Computed values

HSE predicts that CaBeAsH (P3m1) has a computed band gap of 2.0 eV.

HSE12s gives Nb4CoIr3 (I4/mmm, No. 139) a computed band gap of 0.0 eV.

HSE06+D3(BJ) predicts that In2TeSe (R3m) has a computed band gap of 0.8 eV.

DFT-LDA gives Nb5In (P4/mmm, No. 123) a computed band gap of 0.0 eV.

HSE03 predicts that PbGe (Cm) (on the lattice of SnGe) has a computed band gap of 0.0 eV.

In the lab, MoTe2 (P63/mmc) at ambient pressure shows a band gap of 1.0 eV (indirect, bulk). B1WC predicts that 3R-MoTe2 (under 3 GPa pressure) has a computed band gap of 1.2 eV.

When ZnAl2Se4 (I-4) is measured, the band gap is 3.52 eV (13 K, optical energy gap). GGA-PBEsol predicts that defect chalcopyrite ZnAl2Se4 has a computed band gap of 2.2 eV.

GGA-PBEsol gives CsSrBiBr6 (P312, No. 149) (+1.6% equibiaxial strain in (11-20), other strain components zero) a computed band gap of 3.6 eV.

When ZnS (P63mc) is measured, the band gap is 3.83 eV (8H). HSE predicts that 8H-ZnS (P63mc) has a computed band gap of 3.4 eV.

GGA-PBEsol predicts that MgBi2ZrO6 (R-3) has a computed band gap of 2.6 eV.

DD-r2SCANH predicts that Cs2HfF6 (Fm-3m) has a computed band gap of 12.9 eV.

HSE predicts that MgAg2SnS4 (I-42m, No. 121) (using the MgAg2SnSe4 cell parameters) has a computed band gap of 1.5 eV.

r2SCAN+SOC gives InGa5P3Sb3 (P3m1, No. 156) (using the InGa5P3As3 cell parameters) a computed band gap of 0.0 eV.

HSEsol predicts that SnSi4 (C2/m) has a computed band gap of 0.7 eV.

GW (G₀W₀@r2SCAN) gives Cs2ZnO2 (Ibam, No. 72) a computed band gap of 3.5 eV.

BEEF-vdW predicts that Cd3In2O6 (R3m, No. 160) (using the Mg3In2O6 cell parameters) has a computed band gap of 0.4 eV.

HSE predicts that Ga4SiGeS2 (I-4, No. 82) has a computed band gap of 1.8 eV.

HSE gives Au4Sn (I4/m) a computed band gap of 0.0 eV.

r2SCAN-L gives WPd2 (Immm, No. 71) ((001)-plane biaxial strain: +1%) a computed band gap of 0.0 eV.

r²SCAN gives SnGeSi (P-3m1, No. 164) ([11-20], [1-100] shear strain component = +3.6%) a computed band gap of 0.0 eV.

GGA-PBEsol predicts that BaZnO2 (P3121) (-3.6% uniaxial strain along [0001], other dimensions held) has a computed band gap of 2.6 eV.

HSE predicts that CsRbPb2I6 (Pmn2_1, No. 31) has a computed band gap of 3.1 eV.

Measurements on InGaZnO4 (phase not stated) find a band gap of 3.4 eV. GW (G₀W₀@r2SCAN) predicts that InGaZnO4 (R3m, No. 160) has a computed band gap of 3.1 eV.

HSE predicts that WV4 (P-1, No. 2) has a computed band gap of 0.0 eV.